Simulation summary

r2SCAN+D3(BJ) run on Cs2AuSb (space group Cmcm) finished: V/N = 41.2 Å³/atom
DFT (r2SCAN) run on Si5CSn4 (space group R3m), at 3 GPa finished: length of lattice vector a = 3.987 Å, c lattice constant = 49.33 Å, density = 4.602 g/cm³, average nearest-neighbor distance ⟨d_NN⟩ = 2.381 Å, minimum first-shell distance around C = 2.195 Å, maximum distance from C to its first-shell neighbors = 2.379 Å
DFT-PBEsol run on MgPbSSe (space group P-6m2), -0.8% biaxial strain in the (0001) plane finished: V/N = 22.7 Å³/atom
HSE12 run on IrPt5 (space group C2/m), at 12 GPa finished: mean density of states in a window of roughly ±0.2 eV centred on E_F = 0.818 states/eV per atom
MACE-MPA-0 (machine-learned potential) run on Mg2LuSbO6 (space group C2/m) finished: V/N = 12.0 Å³/atom
WC run on ordered Hg0.25Mg0.75S (space group R3m) finished: hole conductivity effective mass (directional harmonic mean) = 0.418 m_e
PET-MAD-S 1.6 (machine-learned potential) run on CuGeSiP3 (space group P1), Cm order with 71% unlike pairs finished: V/N = 18.5 Å³/atom
rev-vdW-DF2 run on HfZr2PtS8 (space group P2/m) finished: V/N = 21.1 Å³/atom
OFR2 run on Ag2FeCuSb2O8 (space group P-4) finished: mean density of states in a window of roughly ±0.4 eV centred on E_F = 0.216 states/eV per atom, spin polarisation near the Fermi level = -39.97 %, maximum atom-resolved spin moment = 3.566 μ_B
DFT (r2SCAN) run on AgGaSe2 (silver selenogallate) (space group R-3m) finished: C11 = 82.83 GPa, C12 = 31.31 GPa, C13 = 30.91 GPa, C33 = 215.8 GPa, C44 = 0.18 GPa
DFT (r2SCAN) run on ordered Sn0.5Ge0.4375Si0.0625 (space group P3m1), +1.5% biaxial strain in the (11-20) plane, other dimensions held finished: average nearest-neighbor distance ⟨d_NN⟩ = 2.628 Å, minimum first-shell distance around Si = 2.629 Å, maximum distance from Si to its first-shell neighbors = 2.661 Å
MACE-MPA-0+D3(BJ) (machine-learned potential) run on orthorhombic diantimony trisulfide, +0.75% biaxial strain in the (100) plane finished: V/N = 24.2 Å³/atom [experiment: unstrained Sb2S3 (Pnma): volume 24.37 Å³/atom (diffraction)]